First-principles data

Compound & Space group & Case & measured & Functional & Volume [Å³ per atom] \\
\hline
ordered Ga₀.₇₅Al₀.₂₅P₀.₇₅Sb₀.₂₅ & Amm2 & - & - & HSE06 & 22.4 \\
SiGeO4 & P2221 & 2 + 2 superlattice & - & PBEsol+D3 & 13.8 \\
orthorhombic perovskite LaGaO₃ & - & - & volume 11.78 Å³/atom (diffraction) & r2SCAN & 11.8 \\
MgLa₂ & P4/mmm & - & - & PBEsol & 31.3 \\